compound; space group; system; functional; computed band gap [eV]; experiment
Cu2SrSiSe2Te2; C2, no. 5; -; DSH; 2.11; -
boron antimonide (BSb); P4_2/mnm, no. 136; -; HISS; 1.26; -
Hf3RuZn2; P4/mmm; -; LDA; 0.00; -
GeBi4Te7; P-3m1; -2.4% uniaxial strain along [11-20], other dimensions held; HSE06; 0.86; unstrained GeBi4Te7 (layered, alternating Bi2Te3 quintuple and GeBi2Te4 septuple layers, PbBi4Te7 type, P-3m1): band gap = 0.17 eV (single crystal, 23 K, ARPES)